Computed values

Q: What does MACE-MPA-0 (machine-learned potential) give for NaIn in C2/m?
A: The mean atomic volume is 27.6 A^3/atom.
In the lab, NaIn (Fd-3m) shows a volume of 24.63 Å³/atom (diffraction).

Task: estimate the DFT (PBEsol) result for ordered RuGe0.5Si0.5 in P21 (-3% equibiaxial strain in (001)).
Answer: total energy per atom referenced to zero strain 22.99 meV atom⁻¹ and ⟨σ∥⟩ (tension positive) -9.277 GPa

Q: What does DFT (PBEsol) give for a 2D sheet of YCI (uniaxial ε = +1.5% along the shortest lattice translation)?
A: The lattice constant a is 3.893 angstrom, the b lattice parameter is 7.154 angstrom, the average nearest-neighbor distance ⟨dNN⟩ is 2.240 angstrom, the vertical height h between the lowest and highest atoms is 6.880 angstrom, the shortest C nearest-neighbour distance is 1.326 angstrom and the largest C–ligand distance in the first coordination shell is 1.326 angstrom.

Task: estimate the DFT (PBEsol) result for Mo2Co2NiSi4 in P3m1 (+1.5% equibiaxial strain in (0001)).
Answer: relative change in the (0001) interplanar spacing -1.428 %

Task: estimate the MACE-MPA-0+D3(BJ) (machine-learned potential) result for ordered Ga0.5Al1.5O3 in R-3 (R-3-ordered, unlike-pair fraction 12%).
Answer: mean atomic volume 8.9 A^3/atom

Q: What does SevenNet-l3i5 (machine-learned potential) give for zinc blende GaSb (-2% equibiaxial strain in (001)) (remark: without LO-TO splitting)?
A: The highest optical phonon frequency at Γ is 181 cm^-1.
In the lab, unstrained GaSb (zinc blende, F-43m) shows a highest zone-centre phonon of 225.6 cm⁻¹ (Raman scattering).

Task: estimate the GFN1-xTB (tight binding) result for lonsdaleite Ge (-1.5% axial strain in the [11-20] direction).
Answer: mean atomic volume 24.2 A^3/atom
In the lab, unstrained Ge (Fd-3m) shows a volume of 22.63 Å³/atom (diffraction).

Q: What does PET-OMat-S (machine-learned potential) give for Ta2WC3 in P-3m1 (remark: without LO-TO splitting)?
A: The highest optical phonon frequency at Γ is 640 cm^-1.

Q: What does PET-MAD-S 1.6 (machine-learned potential) give for ordered SnS1.25Se0.75 in Cm (-2% equibiaxial strain in (001))?
A: The total energy per atom referenced to zero strain is 6.411 meV atom⁻¹ and the ⟨σ∥⟩ (tension positive) is -2.166 GPa.

Task: estimate the DFT (PBE) result for Cs3Cl2Br in Immm (-2.4% uniaxial strain along [100]).
Answer: effective mass of electrons 0.41 m_e

Q: What does MACE-MPA-0 (machine-learned potential) give for BP in P-6m2?
A: The E − EZB is 1405 meV atom⁻¹.

Q: What does DFT (PBE) give for ordered SnS0.375Se0.625 in C2/m?
A: The mean atomic volume is 26.6 A^3/atom.

Task: estimate the DFT (PBEsol) result for ordered Hf0.5Zr0.5 in P-6m2 (+3% equibiaxial strain in (0001)) (remark: without LO-TO splitting).
Answer: highest optical phonon frequency at Γ 144 cm^-1

Q: What does DFT (PBE) give for NaCo3Ge2 in P6/mmm?
A: The mean atomic volume is 14.6 A^3/atom.

Task: estimate the DFT (PBEsol) result for Y6CoBr10 in P-1 (-3% axial strain in the [100] direction) (remark: doubtful: the cells may differ in a second way, such as a distortion that only some of them made, so their differences needn't come from the stated change).
Answer: net magnetic moment μ 0.06 μB/atom

Task: estimate the PET-OMat-S (machine-learned potential) result for TiSiC2 in R3m.
Answer: G_VRH 67.74 GPa, E_Hill 179.7 GPa, elastic stiffness constant C11 316.5 GPa, elastic stiffness constant C12 100.3 GPa, elastic stiffness constant C13 92.59 GPa and elastic stiffness constant C33 346.9 GPa

Task: estimate the rSCAN result for ordered In0.75Ga0.25P0.75Sb0.25 in Pm.
Answer: mean atomic volume 26.4 A^3/atom

Q: What does PBE+D4 give for ordered Cs0.5Rb0.5Cl0.75Br0.25 in P4mm (+0.8% equibiaxial strain in (100))?
A: The total energy per atom referenced to zero strain is 0.434 meV atom⁻¹ and the ⟨σ∥⟩ (tension positive) is 0.235 GPa.

Task: estimate the PET-OMat-S (machine-learned potential) result for Li3CuB4C4 in P2/m (+3% uniaxial strain along [001]).
Answer: mean atomic volume 8.1 A^3/atom

Task: estimate the DFT (PBEsol) result for GaAlAsSb in R3m (+1% uniaxial strain along [0001]).
Answer: mean atomic volume 25.9 A^3/atom

Q: What does MACE-MPA-0 (machine-learned potential) give for rock salt InN in Fm-3m (-1.5% equibiaxial strain in (001))?
A: The total energy per atom referenced to zero strain is 5.620 meV atom⁻¹ and the ⟨σ∥⟩ (tension positive) is -4.824 GPa.

Task: estimate the r2SCAN+D3(BJ) result for In3GaSe2S2 in P3m1 (-3.6% biaxial strain in the (0001) plane).
Answer: theoretical Eg 1.75 eV

Q: What does PW91 give for VN in P63/mmc?
A: The mean atomic volume is 8.6 A^3/atom.
When VN (Fm-3m) is measured, the volume is 8.79 Å³/atom (diffraction).

Task: estimate the PET-OMat-S (machine-learned potential) result for CrFeAlSb in P21 (-2% axial strain in the [001] direction).
Answer: mean atomic volume 14.9 A^3/atom